DFT results

formula, symmetry, functional, remark, result, experiment
alpha-cadmium sulfate, -, HSE06+D3, -, calculated minimum direct band gap 5.69 eV, -
spinel zinc chromite, -, r2SCAN+D4, -, volume 10.2 Å3/atom, "volume 10.32 Å³/atom (298 K, diffraction)"
CrAs, Pnma, LAK, -, volume 17.5 Å3/atom, volume 15.57 Å³/atom (diffraction)
EuKPSe4, "P2_1/m, #11", optB86b-vdW, -, formation energy from the elements -1.00 eV/atom, -
C15 Laves phase Ir2Ce, -, AM05, -, volume 17.7 Å3/atom, -
Mg2EuSb2, "P-3m1, #164", r2SCAN+D4, -, Eu spin moment 6.92 Bohr magnetons, -
V, Im-3m, RPBE, -, C33 253 GPa; C44 25.5 GPa; C66 25.5 GPa, "C44 43 GPa (bcc, single crystal, 300 K, adiabatic)"
EuK2SiSe5, "P2_1/c, #14", PBEsol, -, Eu spin moment 6.74 Bohr magnetons, -
rock-salt YSb, Fm-3m, HSEsol, -, formation energy from the elements -1.41 eV/atom, "formation enthalpy -249.3 kJ/mol (powder, high-temperature direct synthesis calorimetry)"
chalcopyrite CuGaSe2, I-42d, r2SCANh, -, formation energy from the elements -0.63 eV/atom, formation enthalpy -316.6 kJ/mol
CaC2, I4/mmm, "PET-OMATPES (a learned potential that was trained on r2SCAN), at its own relaxed structure and not DFT's", -, volume 16.0 Å3/atom, CaC2 (P-1): volume 16.32 Å³/atom (diffraction)
rutile-type manganese(II) fluoride, -, HSE06, -, static relative permittivity 7.5, -
Nb2Cs3AsSe11, "Cc, #9", PBEsol, -, formation energy from the elements -0.76 eV/atom, -
Tl2TeI6, "P2_1/c, #14", B3LYP, it relaxed far from the starting structure, formation energy from the elements -0.44 eV/atom, -
chromium(II) chloride (CrCl2), "Pnnm, #58", "PET-OMATPES (a learned potential that was trained on r2SCAN), at its own relaxed structure and not DFT's", -, volume 23.2 Å3/atom, volume 22.88 Å³/atom (diffraction)
LiEuPSe4, Ama2, PBEsol, -, volume 24.1 Å3/atom, -
beta-gallium(II) sulfide, "P6_3/mmc, #194", OFR2, -, C33 16.5 GPa; C44 6.1 GPa; C66 42.8 GPa, "C33 36 GPa, C44 8 GPa, C66 44.3 GPa (Brillouin scattering by Polian et al.)"
vacancy-ordered double perovskite rubidium hexabromotellurate, "Fm-3m, #225", vdW-DF-cx, -, formation energy from the elements -1.08 eV/atom, -
Li4GeS4, Pnma, rev-vdW-DF2, -, calculated band gap Eg 2.35 eV, band gap 4.13 eV (orthorhombic)
Mo3Ni2O8, "P6_3mc, #186", optB88-vdW, -, Ni spin moment 1.51 Bohr magnetons, "ordered moment 1.1 μB (hexagonal, polar honeycomb M2Mo3O8 type, single crystal, for Ni, 2 K, single-crystal neutron diffraction)"
rocksalt lanthanum nitride, -, revPBE+D3, -, formation energy from the elements -1.37 eV/atom, formation enthalpy -72 kcal/mol (NaCl type)
wurtzite cadmium selenide, "P6_3mc, #186", PBE+D3, -, static relative permittivity 10.8, "static permittivity 10.6 (wurtzite, 300 K)"
half-Heusler yttrium platinum antimonide, -, vdW-DF2, -, calculated band gap Eg 0.00 eV, band gap 0.16 eV (high-temperature resistivity)
zircon-type ZrSiO4, -, revPBE, -, C33 426 GPa; C44 96.0 GPa; C66 47.0 GPa, "C33 490 GPa (zircon, single crystal, set iii of three), C44 113.3 GPa (zircon), C66 49 GPa (single crystal, 295 K, adiabatic)"
NiCr2O4, Fd-3m, PBE+D3, D3 may have made this false, net magnetic moment μ 0.14 μB/atom, saturation moment per atom 0.0457 μB (spinel)
iridarsenite (iridium diarsenide), -, HSE06, -, formation energy from the elements -0.66 eV/atom, -
SrHI3O9, "P2_1/c, #14", HSEsol, -, formation energy from the elements -0.87 eV/atom, -
γ-silicon nitride, "Fd-3m, #227", SCAN, -, longitudinal sound speed 13.0 km/s; shear-wave speed 8.24 km/s; Debye temperature 1324 K, "longitudinal speed of sound 12.55 km/s (cubic spinel (gamma), ceramic, Brillouin scattering), transverse speed of sound 7.84 km/s (cubic spinel (gamma), ceramic, Brillouin scattering); Si3N4 (phase not stated): Debye temperature 1248 K"
rocksalt lithium chloride, -, RPBE, -, static relative permittivity 22.8, "static permittivity 11.05 (298 K, at 2 MHz)"
titanium dibromide (TiBr2), "P-3m1, #164", r2SCANh, -, volume 28.2 Å3/atom, -
phosphoric acid (H3PO4), "P2_1/c, #14", r2SCAN, -, volume 10.0 Å3/atom, "volume 8.67 Å³/atom (295 K, diffraction)"
Ga3Nb5, "I4/mcm, #140", HSEsol, -, volume 16.4 Å3/atom, volume 16.78 Å³/atom (diffraction)